Computed values

With HSEsol, we obtain for an ordered Al0.75In0.25P0.5Sb0.5(010) slab in Cm, no. 8 (10.6 Å film) a calculated band gap of 1.42 eV.
Calculations on a two-dimensional crystal of α-germanium selenide (1 layer) with DFT-LDA (remark: doubtful) yield a cleavage energy of 0.40 J/m².
With MEAM (force field), we obtain for B2 CoFe in Pm-3m, no. 221 a bulk modulus of 215 GPa. When it is measured, the bulk modulus is 188 GPa (300 K).
With DFT (PBEsol), we obtain for an Al4CdPt(11-20) slab in R-3m, no. 166 (4.3 Å film) a density of states within about 0.2 eV of the Fermi level of 0.548 states/eV per atom.
Calculations on a sheet of InGaSe2 in R3m (3 layers) with r2SCAN+D3(BJ) yield a calculated smallest direct gap of 1.139 eV.
Calculations on Ga substituting for Si in SiSn in R-3m (1 in 14) with PET-OMat-S (machine-learned potential) yield a substitution energy of -0.07 eV.
With DFT (PBE), we obtain for wurtzite zinc telluride in P6_3mc, no. 186 a lattice constant a of 4.360 Å, a lattice constant c of 7.176 Å, a density of 5.426 g/cm³, a mean distance to the nearest neighbour of 2.675 Å and a shortest distance between two atoms of 2.675 Å. Experiment gives it a = 4.31, c = 7.09 Å (wurtzite, 298 K). Experiment gives ZnTe (sphalerite type, F-43m) a density of 5.641 g/cm³ (298 K, X-ray diffraction).
Calculations on a (001) thin film of hafnium carbide (about 12 Å thick) with DFT (PBE) yield a lattice constant a of 3.286 Å, a mean distance to the nearest neighbour of 2.280 Å and a height between the outermost atoms of 9.333 Å.
With optB88-vdW, we obtain for SnTaS3Se in Pm, no. 6 a volume of 24.1 Å³ per atom.
With DFT (PBE), we obtain for a neutral As vacancy in In2Al2P3As in P1 (under +0.5% of biaxial strain in the (001) plane (on the ordered crystal's own axes), 32-atom cell, from the pure elements) (remark: doubtful: it includes the strain energy of another functional's geometry) a formation energy of 3.07 eV.
Calculations on the (11-20) surface of CoNiCu in P3m1 (6.2 Å film) with DFT (PBEsol) yield a surface energy of 2.46 J/m².
Calculations on Al5GaP2As3Sb in Cm with DFT (PBEsol) yield a mean electron effective mass of 0.31 electron masses.